Computed values

crystal, symmetry, system, functional, remark, result, measured
HfNbCSi, Pmn21, -, hybrid DFT (HSE06), -, computed bandgap 0.00 eV, -
SrBeAsH, P3m1, -, r2SCAN-L, -, mean atomic volume 16.3 A^3/atom, -
CaMg3Ge8, R-3m, -, MACE-MPA-0 (machine-learned potential), -, heat of formation -0.17 eV atom⁻¹, -
Sr2AlGa3S4Se4, Pm, -, hybrid DFT (HSE06), doubtful: it includes the strain energy of another functional's geometry, excess enthalpy over a mechanical mixture of Cccm SrGa2S2Se2 and Cccm SrAl2S2Se2 0.574 meV/atom, -
I3F, Cmc21, -, HSE06+D3, without LO-TO splitting, highest optical phonon frequency at Γ 460 cm^-1, -
NaInSnF6, P312, -, MS-B86bl, -, mean atomic volume 19.8 A^3/atom, -
Nb2PtAl3, Cmmm, (001) plane strained biaxially by +2%, hybrid DFT (HSE06), without LO-TO splitting, highest optical phonon frequency at Γ 348 cm^-1, -
YAgSSe, Cmm2, -, r2SCAN+D3(BJ)-ATM, -, effective mass of electrons 0.39 m_0, -
Mo2SSe2Te, R3m, -, rVV10, -, elastic stiffness coefficient c13 17.59 GPa; elastic stiffness coefficient c33 52.24 GPa; elastic stiffness coefficient c44 15.79 GPa; ν (Hill average) 0.240, -
InGaScAsS3, Cm, -, PET-MAD-S 1.6 (machine-learned potential), -, mean atomic volume 26.2 A^3/atom, -
MgLaAlPb2, P3m1, -, DFT (PBEsol), -, density ρ 7.035 g/cm3; mean nearest-neighbour (NN) spacing 2.940 Å; cell parameter a 4.697 Å; lattice parameter c 7.469 Å; mean distance between the lanthanum site and the 6 closest atoms 3.260 Å, -
Mg3ZnSeTe3, Cm, -, DFT (r2SCAN), -, avg. distance from Mg to its 4 NNs 2.735 Å, -
Ba2Ge, Fm-3m, -, DFT (PBEsol), -, polycrystalline longitudinal sound velocity 2.761 km s⁻¹; S-wave velocity of the polycrystalline material 1.466 km s⁻¹; Debye temperature (elastic) 142.1 K, -
caesium hexafluorotitanate (Cs2TiF6), P-3m1, -, DFT (PBEsol), -, mean atomic volume 18.1 A^3/atom, "volume 18.59 Å³/atom (295 K, diffraction)"
PtMn, Pm-3m, -, LAK, not the ground state, electronic density of states near the Fermi level (within about 0.2 eV) 0.452 states/eV per atom; ⟨vF⟩ 7.113 10⁵ m/s; spin polarization ratio near the Fermi energy -36.18 %; maximum local spin moment 4.150 μ_B, "PtMn (P4/mmm): ordered moment 4.3 μB (for Mn, at room temperature)"
caesium nitrite (CsNO2), Amm2, -, hybrid DFT (HSE06), -, computed bandgap 4.36 eV, -